Computed values

| Crystal | Space group | Functional | Calculated band gap E_g [eV] | measured |
|---|---|---|---|---|
| scheelite-type calcium molybdate | No. 88 | HSE | 4.9 | band gap = 3.87 eV (powder, optical band gap) |
| Pd₈SbAs₂ | No. 12 | r²SCAN | 0.0 | - |
| TiTaSbO₆ | No. 9 | HSE | 3.7 | - |
| BaPd₂Se₄ | No. 11 | r²SCAN | 0.8 | - |
| beta-gallium oxide | - | HSE | 4.2 | band gap = 4.9 eV (bulk) |
| In₈W(PF₆)₇F₆ | No. 2 | HSE | 2.2 | - |
| Cu₂SeCl | No. 122 | HSE | 0.0 | - |
| Sr₄AlSn₅O₁₆ | No. 8 | r²SCAN | 0.9 | - |